{"compound": "rock-salt PbTe", "space_group": "Fm-3m", "method": "GGA-PBEsol", "volume [Å^3/atom]": 33.4, "experiment": "volume = 33.90 Å³/atom (diffraction)"}